According to r2SCAN, MgSc₂Zn in Fm3̄m has a calculated bandgap of 0.00 eV.
According to r²SCAN+D3(BJ), Ca₂SnS₄(100) in Pbam (17.6 Å film) has a conduction band minimum below the vacuum level of 4.87 eV.
According to SOGGA, the (10-11) surface of Fe4Ni in R-3m (8.4 Å film) has a vacuum work function of 4.35 eV.
At the r2SCAN level, BaPd₂Au(101̄0) in R3̄m (5.3 Å film) shows a vacuum work function of 3.37 eV.
At the vdW-DF-cx level, HfCuGe₂(100) in P4/nmm (5.6 Å film) shows a DOS near EF (about ±0.2 eV) of 0.648 states/eV per atom.
At the PBEsol level, barium hexafluoroplumbate(IV) in R3̄ shows a conduction-band effective mass of 0.74 m₀.
According to HSE06, Ca₂MgRh₃(101̄0) in P6₃/mmc (4.7 Å film) has a DOS near EF (about ±0.2 eV) of 0.594 states/eV per atom.
According to HSE06, O on the B site in aluminium diboride in P6/mmm (3.12% O) has a DOS near EF (about ±0.4 eV) of 0.107 states/eV per atom.
At the r2SCAN level, Ag₆Al(001) in C2/m (18.8 Å film) shows a mean NN distance of 2.792 Å, a film thickness (nucleus to nucleus) of 17.76 Å and a separation of the closest pair of atoms of 2.682 Å.
At the PBEsol level, SrSn5Te6 in C2/m shows a minimum optical phonon frequency ω_min at the Γ point (imaginary modes negative) of 35.76 cm-1.
According to r2SCAN, Sc₄AgZn in P4/mmm has an E_form of -0.20 eV atom⁻¹.
According to evGW0@PBEsol, a sheet of FeOCl-type zirconium chloronitride (1 layer) has a calculated bandgap of 3.68 eV. When bulk ZrNCl (R-3m) is measured, the band gap is 2.5 eV.
At the r²SCAN+rVV10 level, a neutral Ta vacancy (next to 4 Ta and 12 V) in TiTa3V8 in P3m1 (36-atom cell, from the pure elements) shows a formation energy E_f of 6.21 eV.
According to SevenNet-l3i5 (machine-learned potential), Ba substituting for Ca in Ca2Ni4InSb3 in C222 (1 in 6) has a ΔE_sub of 0.03 eV.
At the HSE06 level, Ga₂AlP₃ in C222 shows an atomic volume of 20.4 Å3/atom.
According to PBEsol, the (001) surface of KSbF6 in Fm-3m (9.0 Å film) has an ionization potential of 9.73 eV.
At the HSE06 level, V₄Pt₅Au in P4/mmm (remark: doubtful: it includes the strain energy of another functional's geometry) shows an E_form of -0.56 eV atom⁻¹.
According to DD-RSH-CAM, a neutral vacancy on the I sublattice (site 1 of 3) in CsTaI₆ in C2/c (32-atom cell) has a calculated electronic gap between occupied and empty levels of 1.032 eV, a cell spin magnetic moment of 1 μ_B and a maximum local spin moment of 0.726 μ_B.
At the r²SCAN+SOC level, a neutral Y vacancy in Y2ScGa9 in P4/mmm (48-atom cell, from the pure elements) (remark: doubtful: it includes the strain energy of another functional's geometry) shows a formation energy E_f of 2.96 eV.
According to r2SCAN, La₃Pt₃Ni(100) in Imm2 (8.1 Å film) has a calculated bandgap of 0.00 eV.
According to MS1, Sb substituting for Se in a sheet of Ga4TeSeS2 (1 in 4) (remark: doubtful) has an ionization potential of 5.50 eV.
According to HSEsol, In2PAs in P-6m2 has a calculated bandgap of 0.00 eV.
According to PBEsol, Rh₂MnSe₆ in P1̄ has a cell length a of 3.632 Å, a b of 4.933 Å, a c-axis lattice parameter of 9.348 Å, a ρ of 7.424 g/cm^3, a mean NN distance of 2.418 Å and an average distance from Mn to its 6 nearest neighbors of 2.405 Å.
According to MS0, Cl on the Se site in Sc₂Se in P6₃/mmc (1 in 8) has a DOS near EF (about ±0.4 eV) of 1.215 states/eV per atom.